DFT-PBEsol gives BeTe (F-43m) a hole mass (harmonic mean over directions) of 0.275 m_e, a shear modulus (Hill average) of 40.69 GPa, a Young's modulus (Hill average) of 99.66 GPa, an elastic constant C11 of 99.96 GPa and an elastic constant C12 of 40.53 GPa. As measured, BeTe (F-43m) has a C11 of 89 GPa (film, Raman frequencies of folded acoustic phonons). DFT-PBE predicts that 6H-silicon carbide (uniaxial [0001] strain of +3%, laterally clamped) has a mean electron effective mass of 0.67 electron masses. In experiments on unstrained SiC (6H, P63mc), the electron mass is 0.61 m_e. DFT-PBEsol predicts that L12 TiPd₃ has a density of 10.54 g/cm³, a mean distance to the nearest neighbour of 2.735 Å, a lattice constant a of 3.867 Å and a mean distance from the Pd site to its 12 nearest neighbours of 2.735 Å. When it is measured, a = 3.82 Å (diffraction). rigid-ion Morse (force field) predicts that cuprous oxide (Pn3̄m, no. 224) ((001) biaxial strain, ε = +1.5%) has an energy relative to the unstrained cell of -0.478 meV/atom and a mean in-plane stress, positive in tension of -0.406 GPa.